Calculated properties

PBE predicts that Tl$_2$Lu$_2$CdTe$_5$ (P3m1) has a ΔH$_f$ of -0.9 eV atom⁻¹.
r²SCAN+rVV10 predicts that RbAuBr$_3$ (I4/mmm) has a ΔH$_f$ of -1.0 eV atom⁻¹.
HSE06 gives CoFe$_3$O$_6$ (Cm) a calculated band gap of 3.2 eV.
r2SCAN gives U$_3$Co$_3$Sb$_4$ (I$\bar{4}$3d) a cell volume per atom of 21 A^3/atom.
r2SCAN gives aluminum monoxycarbide (Al$_2$CO) (P$\bar{6}$m2) a density of 3.26 g cm⁻³, a signed distance to the hull of all other phases (positive above) of 148 meV atom⁻¹ and a cohesive energy of the solid of 5.77 eV atom⁻¹. When Al2CO (wurtzite type, P63mc) is measured, the density is 3.09 g/cm³ (X-ray density, x-ray diffraction).
r²SCAN+rVV10 gives TlInP$_2$Se$_6$ (R$\bar{3}$) a density of 5.09 g cm⁻³, a signed distance to the hull of all other phases (positive above) of 43 meV atom⁻¹ and a cohesive energy of the solid of 3.16 eV atom⁻¹.
r2SCAN gives Ba$_2$MnSnO$_6$ (R$\bar{3}$m) a calculated smallest valence-to-conduction band separation at the same k-point of 2.17 eV.
PBE predicts that Hf$_2$Ir$_2$Bi (P4/mbm) has a cell volume per atom of 20 A^3/atom.
DD-r²SCANH with spin-orbit coupling gives indium phosphide (InP) a calculated band gap of 1.5 eV. In experiments on it, the band gap is 1.35 eV (cubic (-43m)).
r²SCAN+D4 predicts that β-tellurium dioxide (Pbca) has a cell volume per atom of 15 A^3/atom. In experiments on it, the volume is 15.36 Å³/atom (diffraction).
r²SCAN+U predicts that CrNbF$_6$ (P$\bar{1}$) has a density of 3.72 g cm⁻³ and a signed distance to the hull of all other phases (positive above) of 30 meV atom⁻¹.
HSE06 gives antimony trioxide (Sb$_2$O$_3$) (P2$_1$/c) a calculated smallest valence-to-conduction band separation at the same k-point of 4.11 eV and a calculated E$_g$^SOC of 4.01 eV. Measurements on Sb2O3 (Fd-3m) find an optical gap of 4.0 eV (roughly, for indirect transitions, at an unstated temperature, by optical measurements). Measurements on Sb2O3 (Pccn) find an optical gap of 3.32 eV (taking the transition as direct, at an unstated temperature, by diffuse reflectance, on a powder).
PBE predicts that indium(III) bromide (InBr$_3$) (C2/m) has a ΔH$_f$ of -0.8 eV atom⁻¹.
r2SCAN gives KCuAlF$_6$ (P$\bar{4}$2$_1$m) a calculated band gap of 1.5 eV.
r2SCAN gives MnFeO3 (R-3) a density of 5.37 g cm⁻³, a signed distance to the hull of all other phases (positive above) of 11 meV atom⁻¹, a cohesive energy of the solid of 5.15 eV atom⁻¹ and a density of states at the Fermi level of 0.31 per eV per atom. Measurements on MnFeO3 (bixbyite, Ia-3) find a density of 4.945 g/cm³.
r²SCAN, Reuss's bound at 300 K gives LuScPtZn (P4/nmm) a B$_R$ (300 K, r2SCAN) of 105 GPa.
PBE predicts that Cs$_2$SrMgF$_6$ (Fm$\bar{3}$m) has a ΔH$_f$ of -3.3 eV atom⁻¹.
r2SCAN predicts that Mg$_2$H(BH$_4$)$_3$ (R32) has a ΔH$_f$ of -0.2 eV atom⁻¹.
r2SCAN gives Hf$_4$Ta$_2$O$_{13}$ (Ima2) a density of 10.60 g cm⁻³, a signed distance to the hull of all other phases (positive above) of 13 meV atom⁻¹ and a cohesive energy of the solid of 7.65 eV atom⁻¹.
r²SCAN+U gives Mn9O10 (Cm) a magnetic moment per atom of 0.0 μB/atom.
HSE06 gives CsLuF$_4$ (P6$_3$/mmc) a calculated band gap of 8.6 eV.
PBEsol gives rock-salt NbC (Fm-3m) (compare: mixture) a PBEsol band gap of 0.00 eV. In experiments on NbC (Fm-3m), the band gap is 0 eV (NaCl type, a metal, no gap).
r2SCAN gives Ba$_3$CuPdO$_5$ (Imma) a magnetic moment per atom of 0.0 μB/atom.
r²SCAN+D4 predicts that CdZnAsBr$_7$ (P6$_3$mc) has a magnetic moment per atom of 0.0 μB/atom.